First-principles data

| compound | symmetry | system | functional | result | measured |
|---|---|---|---|---|---|
| TaMoCo6 | P4/mmm, #123 | - | GGA-PBEsol | unit-cell parameter a 5.042 Å; unit-cell parameter c 3.558 Å | - |
| In3GaSe3S | P3m1 | - | PBE+D3(BJ) | unit-cell parameter a 3.928 Å; unit-cell parameter c 16.35 Å | - |
| Mg3Zn3S5Se | P3m1, #156 | - | GGA-PBEsol | unit-cell parameter a 3.918 Å; unit-cell parameter c 19.31 Å | - |
| In2GaAlSb4 | P3m1, #156 | - | GGA-PBEsol | unit-cell parameter a 4.464 Å; unit-cell parameter c 14.70 Å; ρ_calc 5.325 g/cm3; mean nearest-neighbour distance 2.715 Å; min. internuclear distance 2.657 Å | - |
| TiRuO4 | - | (010) film, about 13 Å thick ({110} on the underlying tetragonal axes) | GGA-PBEsol | unit-cell parameter a 2.938 Å; length of lattice vector b 6.473 Å; mean nearest-neighbour distance 1.902 Å; vertical distance between the top and bottom atoms 12.44 Å | - |
| Na3Ag2Cl5 | C2/m, #12 | O at the Cl position (site 1 of 3), on 1 of 15 sublattice sites | GGA-PBE | unit-cell parameter a 6.949 Å; length of lattice vector b 4.014 Å; unit-cell parameter c 15.99 Å; average bond length at the dopant site (6 nearest neighbors) 2.592 Å; change in cell volume per atom -2.693 % | - |
| alpha-LaS2 | - | Sb at the S position (next to 5 La), on 1 of 16 sublattice sites | GGA-PBEsol | unit-cell parameter a 8.124 Å; length of lattice vector b 4.131 Å; unit-cell parameter c 8.159 Å; average bond length at the dopant site (5 nearest neighbors) 3.104 Å; change in cell volume per atom 2.829 % | - |
| MgCuO2 | I41/amd, #141 | - | DFT-LDA | unit-cell parameter a 3.999 Å; ρ_calc 5.493 g/cm3; mean nearest-neighbour distance 2.003 Å; min. internuclear distance 2.003 Å | - |
| Ag2S | Cmcm, #63 | - | GGA-PBE | unit-cell parameter a 4.601 Å; length of lattice vector b 7.420 Å; unit-cell parameter c 7.957 Å | - |
| NiCu6 | C2/m, #12 | - | GGA-PBE | unit-cell parameter a 8.470 Å; length of lattice vector b 2.564 Å; unit-cell parameter c 7.636 Å; ρ_calc 8.854 g/cm3; mean nearest-neighbour distance 2.534 Å; angle between the a and c axes of the conventional cell 95.55 deg | - |
| BaGa4Se7 | Pc, #7 | - | r²SCAN | unit-cell parameter a 7.696 Å; length of lattice vector b 6.585 Å; unit-cell parameter c 14.86 Å | a = 7.625, b = 6.511, c = 14.702 Å (X-ray diffraction, on the paper's own axes) |
| ordered CdSe0.5Te0.5 | R3m, #160 | - | GGA-PBE | unit-cell parameter a 4.535 Å; unit-cell parameter c 22.20 Å | - |
| Ti4CdAlC2 | P-6m2, #187 | Zn at the Al position, on 1 of 4 sublattice sites | GGA-PBE | unit-cell parameter a 3.082 Å; unit-cell parameter c 14.18 Å; average bond length at the dopant site (12 nearest neighbors) 2.988 Å; change in cell volume per atom 0.043 % | - |
| ordered Ge0.3Si0.7 | Imm2, #44 | - | GGA-PBEsol | unit-cell parameter a 3.901 Å; length of lattice vector b 19.47 Å; unit-cell parameter c 5.502 Å | - |
| Ga4Al3As7 | P1, #1 | Te at the As position (site 6 of 7), on 1 of 14 sublattice sites | DFT-LDA | unit-cell parameter a 4.050 Å; length of lattice vector b 6.938 Å; unit-cell parameter c 11.98 Å; average bond length at the dopant site (4 nearest neighbors) 2.679 Å; change in cell volume per atom 2.407 % | - |
| MgNi2O4 | I41/a, #88 | Ga at the Mg position, on 1 of 4 sublattice sites | GGA-PBE | unit-cell parameter a 5.822 Å; unit-cell parameter c 8.414 Å; average bond length at the dopant site (4 nearest neighbors) 1.896 Å; change in cell volume per atom -0.201 % | - |
| HfMoSe3Te | P3m1 | V substituting for Mo, 1 in 4 | rev-vdW-DF2 | unit-cell parameter a 3.486 Å; unit-cell parameter c 13.30 Å; average bond length at the dopant site (6 nearest neighbors) 2.534 Å; change in cell volume per atom -0.569 % | - |
| ordered Ge0.5Sn0.5O2 | Cmmm, #65 | Bi at the Ge position, on 1 of 4 sublattice sites | GGA-PBEsol | unit-cell parameter a 6.636 Å; length of lattice vector b 6.651 Å; unit-cell parameter c 3.135 Å; average bond length at the dopant site (6 nearest neighbors) 2.172 Å; change in cell volume per atom 6.840 % | - |
| SnSb | - | (001) film, about 9 Å thick | GGA-PBEsol | unit-cell parameter a 4.306 Å; mean nearest-neighbour distance 2.972 Å; vertical distance between the top and bottom atoms 6.012 Å | - |
| GaAlP2 | P3m1 | Pb substituting for Al (site 2 of 3), 1 in 9 | r²SCAN | unit-cell parameter a 3.894 Å; unit-cell parameter c 19.08 Å; average bond length at the dopant site (4 nearest neighbors) 2.675 Å; change in cell volume per atom 2.314 % | - |
| NbCo2 | Fd-3m, #227 | Au at the Co position, on 1 of 16 sublattice sites | GGA-PBEsol | unit-cell parameter a 6.699 Å; average bond length at the dopant site (6 nearest neighbors) 2.466 Å; change in cell volume per atom 2.815 % | - |
| InGa4AlSb6 | P3m1, #156 | - | r²SCAN | unit-cell parameter a 4.394 Å; unit-cell parameter c 21.52 Å | - |
| ScSbSTe2 | - | two-dimensional (2D) nanosheet | GGA-PBEsol | unit-cell parameter a 4.003 Å; mean nearest-neighbour distance 2.832 Å; vertical distance between the top and bottom atoms 6.686 Å; mean bond length at the S site for 6-fold coordination 2.838 Å | - |
| WIrO4 | Cmmm, #65 | - | DFT-LDA | unit-cell parameter a 6.497 Å; length of lattice vector b 6.639 Å; unit-cell parameter c 3.006 Å; ρ_calc 11.27 g/cm3; mean nearest-neighbour distance 1.959 Å; min. internuclear distance 1.923 Å | - |
| SrPdPtAs2 | Cmme, #67 | Zn at the Pt position, on 1 of 6 sublattice sites | GGA-PBEsol | unit-cell parameter a 6.260 Å; length of lattice vector b 6.284 Å; unit-cell parameter c 9.953 Å; average bond length at the dopant site (5 nearest neighbors) 2.547 Å; change in cell volume per atom 0.145 % | - |
| ordered W0.5Mo0.5 | Cmmm, #65 | - | GGA-PBE | unit-cell parameter a 3.174 Å; length of lattice vector b 4.485 Å; unit-cell parameter c 13.46 Å; ρ_calc 14.55 g/cm3; mean nearest-neighbour distance 2.742 Å; min. internuclear distance 2.738 Å | - |
| Zr2Ir | I4/mcm | Nb substituting for Zr, 1 in 16 | GGA-PBEsol | unit-cell parameter a 6.450 Å; unit-cell parameter c 5.604 Å; average bond length at the dopant site (15 nearest neighbors) 3.191 Å; change in cell volume per atom -1.068 % | - |
| B2 AlRu | Pm-3m | - | GGA-PBEsol | unit-cell parameter a 2.976 Å | a = 2.992 Å (quoted from Fleischer et al.) |
| MoN | P63/mmc, #194 | W at the Mo position (site 1 of 2), with 25% tungsten | r²SCAN | unit-cell parameter a 2.846 Å; unit-cell parameter c 11.44 Å; average bond length at the dopant site (6 nearest neighbors) 2.122 Å; change in cell volume per atom 0.488 % | - |
| PbSnSeTe | R3m, #160 | - | GGA-PBE | unit-cell parameter a 4.463 Å; unit-cell parameter c 21.96 Å; ρ_calc 7.003 g/cm3; mean nearest-neighbour distance 3.095 Å; min. internuclear distance 3.058 Å | - |
| NbMoS2Se2 | P-6m2, #187 | - | r2SCAN+rVV10 | unit-cell parameter a 3.325 Å; unit-cell parameter c 12.61 Å | - |
| ordered W0.5Mo0.5Te2 | P-6m2, #187 | I at the Te position (next to 3 Mo), on 1 of 16 sublattice sites | rev-vdW-DF2 | unit-cell parameter a 3.535 Å; unit-cell parameter c 14.07 Å; average bond length at the dopant site (3 nearest neighbors) 2.779 Å; change in cell volume per atom -0.108 % | - |